## GaSc3N3As in P3m1, on the lattice of GaIn3N3As
r2SCAN meta-GGA results
calculated E_gap: 0.0 eV

## CrPt12Zn3 in No. 123, -1.5% equibiaxial strain in (001)
WC results
calculated E_gap: 0.0 eV

## CsHgGaF6 in No. 149, strained +1.5% in shear between [11-20] and [1-100]
DFT (PBEsol) results
calculated E_gap: 3.3 eV

## RbAgSiCl6 in No. 149, under 1 GPa pressure
HSE06 hybrid DFT results
calculated E_gap: 4.3 eV

## CaSn2Te3 in No. 164, +2% biaxial strain in (0001), no Poisson relaxation
DFT-LDA results
calculated E_gap: 0.5 eV

## Ga4N2PAs in No. 8
MS-B86bl results
calculated E_gap: 0.0 eV

## CuAu-type CuInS2
GW (G0W0 from HSE06) results
calculated E_gap: 1.0 eV
experiment: CuInS2 (chalcopyrite, I-42d): band gap 1.53 eV (single crystal, 300 K, spectroscopic ellipsometry)

## Co9Se8 in No. 225
vdW-DF-cx results
calculated E_gap: 0.0 eV